DFT results

- orthorhombic Ru₂Y₂Zn (space group Immm, no. 71): r2SCAN density of states within about 0.2 eV of the Fermi level 0.812 states/eV per atom
- tetragonal AsGeV (space group I4mm, no. 107), on the lattice of NbGeAs: r2SCAN (remark: without LO-TO splitting) highest zone-center phonon 206 cm-1
- monoclinic MgSSe₂TeZn₃ (space group Cm, no. 8): HSE06 calculated band gap 2.21 eV
- cubic nickel germanate (Ni₂GeO₄) (space group Fd-3m, no. 227), at 16 GPa: PBEsol calculated band gap 0.59 eV
- tetragonal AgCuPdZn (space group P4mm, no. 99): MS-PBEl formation energy -0.11 eV/atom
- tetragonal BeCsP (space group P4/nmm, no. 129): PBEsol (remark: without LO-TO splitting) highest zone-center phonon 549 cm-1
- monoclinic Mg₂PbS₄Sn (space group P2/m, no. 10): PBEsol lowest optical phonon at the zone centre (negative if imaginary) 50.47 cm⁻¹
- brookite titanium dioxide (space group Pbca, no. 61), -0.8% uniaxial strain along [001]: r2SCAN lattice constant a 5.147 Å, lattice constant b 9.216 Å, lattice constant c 5.410 Å, density 4.135 g/cm³, mean distance to the nearest neighbour 1.879 Å, shortest distance from O to its first shell of neighbours 1.858 Å [experimental value: TiO2 (Pbca): a = 5.145, b = 9.184, c = 5.447 Å (diffraction, on the paper's own axes); unstrained TiO2 (brookite, Pbca): density = 4.17 g/cm³ (given as relative density)]
- tetragonal SiTiZr (space group P4/nmm, no. 129): r2SCAN lattice constant a 3.799 Å, lattice constant c 7.326 Å, density 5.252 g/cm³, mean distance to the nearest neighbour 2.712 Å, mean distance from Si to its 9 nearest neighbours 2.740 Å
- orthorhombic CuFrO₂ (space group Cmcm, no. 63): r2SCAN calculated band gap 1.34 eV
- ZrAl2 (space group P6/mmm), -4.5% uniaxial strain along [1-100]: HSEsol (remark: doubtful) energy relative to the unstrained cell 19.90 meV/atom
- cubic perovskite cesium magnesium chloride (space group Pm-3m, no. 221): r2SCAN static dielectric constant 8.2
- tetragonal InNSc₂Y (space group P4/mmm, no. 123): PET-OMAD-S (machine-learned potential) shear modulus (Hill average) 72.89 GPa, Young's modulus (Hill average) 176.2 GPa, elastic constant C11 191.8 GPa, elastic constant C12 72.86 GPa, elastic constant C13 41.28 GPa, elastic constant C33 212.1 GPa
- trigonal CsO₈S₂Y (space group P-3m1, no. 164): PBEsol volume 18.4 Å³/atom
- monoclinic NOSb (space group Cc, no. 9): PBEsol volume 20.1 Å³/atom
- Tl2CdPbBr6 (space group R3): r2SCAN (remark: without LO-TO splitting) highest zone-center phonon 162 cm-1